{"formula": "Li2MgPbSe3S", "sg": "P1", "xc": "r2SCAN", "remark": "without LO-TO splitting", "highest-frequency Γ mode without LO–TO splitting [cm-1]": 367}
{"formula": "LaPt3Al2", "sg": "P6/mmm", "xc": "PBEsol", "remark": "without LO-TO splitting", "highest-frequency Γ mode without LO–TO splitting [cm-1]": 376}
{"formula": "RbN3", "sg": "P4/mmm", "observed": "RbN3 (I4/mcm): highest zone-centre phonon 2008 cm⁻¹ (infrared)", "xc": "PBEsol", "remark": "without LO-TO splitting", "highest-frequency Γ mode without LO–TO splitting [cm-1]": 2123}
{"formula": "CuNb2Sb3", "sg": "P-4m2", "case": "+1.5% uniaxial strain along [001]", "xc": "PBEsol", "remark": "without LO-TO splitting", "highest-frequency Γ mode without LO–TO splitting [cm-1]": 225}
{"formula": "BaSrHfS4", "sg": "P21/m", "xc": "r2SCAN", "remark": "without LO-TO splitting", "highest-frequency Γ mode without LO–TO splitting [cm-1]": 408}
{"formula": "CdI2-type SiS2", "sg": "P-3m1", "observed": "SiS2 (bulk chain structure of edge-sharing tetrahedra, Ibam): highest zone-centre phonon 630 cm⁻¹ (Raman)", "xc": "r2SCAN+D3(BJ)", "remark": "without LO-TO splitting", "highest-frequency Γ mode without LO–TO splitting [cm-1]": 579}
{"formula": "Ti3Fe2Zn", "sg": "P4/mmm", "xc": "PBEsol", "remark": "without LO-TO splitting", "highest-frequency Γ mode without LO–TO splitting [cm-1]": 348}
{"formula": "CsSn4Bi3", "sg": "P4/mmm", "xc": "HSE03", "remark": "without LO-TO splitting", "highest-frequency Γ mode without LO–TO splitting [cm-1]": 141}
{"formula": "Ta2CoRu5", "sg": "I4/mmm", "case": "at 6 GPa", "xc": "PBEsol", "remark": "without LO-TO splitting", "highest-frequency Γ mode without LO–TO splitting [cm-1]": 269}
{"formula": "Ba2OsInO6", "sg": "Fm-3m", "xc": "HSEsol", "remark": "not the ground state; without LO-TO splitting", "highest-frequency Γ mode without LO–TO splitting [cm-1]": 840}
{"formula": "TaPt5", "sg": "C2/m", "case": "+3% biaxial strain in the (001) plane, other dimensions held", "xc": "MACE-MPA-0 (machine-learned potential)", "remark": "without LO-TO splitting", "highest-frequency Γ mode without LO–TO splitting [cm-1]": 141}
{"formula": "Ga5P3As2", "sg": "Imm2", "xc": "r2SCAN", "remark": "without LO-TO splitting", "highest-frequency Γ mode without LO–TO splitting [cm-1]": 383}
{"formula": "MgAg2Cu", "sg": "I4/mmm", "case": "-2.4% biaxial strain in the (110) plane", "xc": "PBEsol", "remark": "without LO-TO splitting", "highest-frequency Γ mode without LO–TO splitting [cm-1]": 282}
{"formula": "Au2GeSiS4", "sg": "Fmm2", "xc": "PBEsol", "remark": "without LO-TO splitting", "highest-frequency Γ mode without LO–TO splitting [cm-1]": 496}
{"formula": "Pd3Zn", "sg": "Pm-3m", "case": "-1.5% biaxial strain in the (001) plane", "xc": "HSE06", "remark": "without LO-TO splitting", "highest-frequency Γ mode without LO–TO splitting [cm-1]": 220}
{"formula": "Ag2HgGeS2TeSe", "sg": "P1", "case": "on the lattice of Ag2HgSnS2TeSe", "xc": "MACE-MPA-0 (machine-learned potential)", "remark": "without LO-TO splitting", "highest-frequency Γ mode without LO–TO splitting [cm-1]": 287}
{"formula": "PbSi4C", "sg": "Imm2", "case": "-3.6% uniaxial strain along [010]", "xc": "r2SCAN", "remark": "doubtful: the k-mesh, or the interpolation on it, may be too coarse; without LO-TO splitting", "highest-frequency Γ mode without LO–TO splitting [cm-1]": 614}
{"formula": "CaFe2Si2", "sg": "I4/mmm", "case": "+2% uniaxial strain along [100]", "xc": "PET-OMat-S (machine-learned potential)", "remark": "without LO-TO splitting", "highest-frequency Γ mode without LO–TO splitting [cm-1]": 400}
{"formula": "GaAl2B2N5", "sg": "Cm", "xc": "PET-MAD-S 1.6 (machine-learned potential)", "remark": "without LO-TO splitting", "highest-frequency Γ mode without LO–TO splitting [cm-1]": 1015}
{"formula": "Cu2HgSiSe4", "sg": "I-42m", "case": "-4.5% biaxial strain in the (001) plane", "xc": "HSE06", "remark": "without LO-TO splitting", "highest-frequency Γ mode without LO–TO splitting [cm-1]": 448}
{"formula": "Ca3Zn2Ga", "sg": "P4/mmm", "case": "+1% biaxial strain in the (100) plane", "xc": "PBEsol", "remark": "without LO-TO splitting", "highest-frequency Γ mode without LO–TO splitting [cm-1]": 175}
{"formula": "Li2TlAlSe4", "sg": "I-4", "case": "-3% biaxial strain in the (001) plane", "xc": "r2SCAN", "remark": "without LO-TO splitting", "highest-frequency Γ mode without LO–TO splitting [cm-1]": 390}
{"formula": "Sn3Ge5", "sg": "Pmm2", "xc": "r2SCAN", "remark": "without LO-TO splitting", "highest-frequency Γ mode without LO–TO splitting [cm-1]": 261}
{"formula": "YMoC2", "sg": "P63/mmc", "xc": "HSE06", "remark": "without LO-TO splitting", "highest-frequency Γ mode without LO–TO splitting [cm-1]": 635}